DFT results

Compound	Space group	System	Method	Result	experimental value
Heusler Au2MnIn	-	-	r2SCAN meta-GGA	D_calc 13.00 g/cm³; decomposition energy ΔE_d (compound minus competing phases) 67 meV per atom; atomization energy per atom 3.37 eV/atom; density of states at the Fermi energy 0.36 per eV per atom	-
perovskite Ti3AlC	-	-	r2SCAN meta-GGA	shear modulus μ 109 GPa; modulus of elasticity in tension 267 GPa	shear modulus = 83.4 GPa (powder), Young's modulus = 208.9 GPa (powder)
Sc2ON	I41/amd	-	r2SCAN meta-GGA	D_calc 4.46 g/cm³; atomization energy per atom 6.68 eV/atom; density of states at the Fermi energy 0.26 per eV per atom	-
HgPdCl6	R-3	-	r2SCAN+rVV10	shear modulus μ 13 GPa; modulus of elasticity in tension 35 GPa	-
tetragonal Bi1 N4 Pb1 U4	P4/mmm	-	r2SCAN+rVV10	enthalpy of formation -1.35 eV/atom	-
tetragonal Cl5 Cs2 Tl1	P4/mmm	-	r2SCAN meta-GGA	D_calc 3.63 g/cm³; decomposition energy ΔE_d (compound minus competing phases) 14 meV per atom; atomization energy per atom 2.90 eV/atom	-
tetragonal La1 Ni1 O4 Sr1	I4mm	-	r2SCAN meta-GGA	enthalpy of formation -2.65 eV/atom	-
rhombohedral La1 Na1 Ni1 O6 Ru1	R3	-	r2SCAN+U	theoretical band gap E_g 0.00 eV	-
tetragonal B2 F2 Li2 O3	I-4	-	r2SCAN meta-GGA	enthalpy of formation -2.76 eV/atom	-
tetragonal B1 Li2 O5 Ti1	P4/nmm	-	r2SCAN meta-GGA	volume per atom 9.2 Å^3/atom	-
monoclinic Li2 Mo1 O5 Y2	C2/c	element: Mo	PBEsol+U+V	average linear-response Hubbard U 4.33 eV; average metal–ligand intersite Hubbard V from linear response 0.70 eV; d-orbital contribution to the valence band maximum from PBEsol+U+V 60 %	-
hexagonal chromium(III) fluoride (CrF3)	P6/mmm	-	r2SCAN+U	volume per atom 14.8 Å^3/atom	-
hexagonal B1 Ru2	P63/mmc	-	r2SCAN meta-GGA	magnetization M 0.00 Bohr magnetons per atom	-
orthorhombic O4 Pt1 Rh2	Pmn21	-	r2SCAN meta-GGA	volume per atom 11.6 Å^3/atom	-
orthorhombic Ba3 O7 Pb2	Cmcm	-	DD-r2SCANH with spin-orbit coupling	DD-r²SCANH E_g(min. direct) − E_g(fundamental) 0.00 eV	-
tetragonal Ba1 La2 O5 Pd1	P4/mbm	-	r2SCAN meta-GGA	D_calc 7.09 g/cm³; decomposition energy ΔE_d (compound minus competing phases) -29 meV per atom; atomization energy per atom 6.03 eV/atom	-